{"compound": "2H-WSSe", "space_group": "P63mc, no. 186", "system": "two-dimensional (2D) nanosheet, 1-layer", "method": "GGA-PBE", "calculated band gap [eV]": 1.72, "lab value": "WSSe (P3m1): optical gap 1.9 eV (film, 1 layer, 0 K, photoluminescence)"}